Simulation summary

[DFT-HSE06] YScGaN3 (space group P3m1), (0001)-plane biaxial strain: -1%: calculated band gap = 1.87 eV
[HSE06@PBE] TlSbTe2 (thallium antimony telluride) (space group R-3m): calculated band gap = 0.40 eV
[r2SCAN+D3(BJ)] LaAgO2 (space group R-3m), pressure: 2.5 GPa: calculated band gap = 3.41 eV
[HSE06@PBE] PbSi4C7 (space group P-6), on the lattice of GeSi4C7: calculated band gap = 0.81 eV
[GFN1-xTB (tight binding)] Ge3SiC2 (space group P3m1), pressure: 3 GPa: calculated band gap = 0.00 eV
[DFT-PBE] VSe2 (vanadium diselenide), free-standing 2D crystal, with the lattice vectors of NbSe2: calculated band gap = 0.28 eV
[DFT (LDA)] zinc-blende cadmium selenide (space group F-43m): calculated band gap = 0.42 eV [experiment: band gap = 1.7 eV (zincblende, 300 K)]
[DFT-PBEsol] CsLuS2 (space group P63/mmc), (0001)-plane biaxial strain: +1.5%: calculated band gap = 1.98 eV
[DFT-r2SCAN] WPt3 (space group I4/mmm), (001)-plane biaxial strain: -2.25%: calculated band gap = 0.00 eV
[revTPSS] AuInSn2 (space group P4mm): calculated band gap = 0.00 eV
[PW91] BaZrS3 (barium zirconium sulfide) (space group P3m1): calculated band gap = 1.28 eV [experiment: BaZrS3 (distorted perovskite, Pnma): band gap = 1.81 eV (ceramic, 300 K, photoluminescence)]
[revPBE] WMoSi4 (space group P2), (001)-plane biaxial strain: -3% (remark: doubtful: the gap is so narrow that the bands may be crossed or inverted): calculated band gap = 0.08 eV
[optB88-vdW] Rb2BrCl (space group P4/mmm): calculated band gap = 4.40 eV
[GLLB-SC] GaAlSb2 (space group R3m), -3% biaxial strain in the (0001) plane: calculated band gap = 0.75 eV
[WC] Ni4Sn3Si (space group Pm), (010)-plane biaxial strain: +3%: calculated band gap = 0.00 eV
[GW (G0W0@PBE)] rutile titanium dioxide, (001)-plane biaxial strain: +0.75%: calculated band gap = 3.19 eV [experiment: unstrained TiO2 (rutile, P42/mnm): band gap = 3.0 eV (bulk)]
[PBEsol+SOC] GaGe (space group I-4m2), with the lattice vectors of SnGe: calculated band gap = 0.00 eV
[DFT-PBE] BaSi2 (barium disilicide) (space group P-3m1), with the lattice vectors of CaSi2: calculated band gap = 0.00 eV [experiment: unstrained BaSi2 (phase not stated): band gap = 1.3 eV (indirect, approximate)]
[SCAN] ScMoGa2 (space group Pmm2): calculated band gap = 0.00 eV
[HSE06+D3(BJ)] GeSi5N8 (space group Pm), under biaxial strain of -3% in the (010) plane, other dimensions fixed: calculated band gap = 5.45 eV
[revPBE] PtPdSi (space group I-4m2): calculated band gap = 0.00 eV
[DFT-r2SCAN] ZnSnO2 (space group I4mm): calculated band gap = 1.62 eV
[HSE06@PBE] GeSiO4 (space group P63), P3 ordering, 100% unlike pairs: calculated band gap = 6.11 eV
[DFT-HSE06] Ce3HfO8 (space group P4/mmm), at 4.5 GPa: calculated band gap = 3.50 eV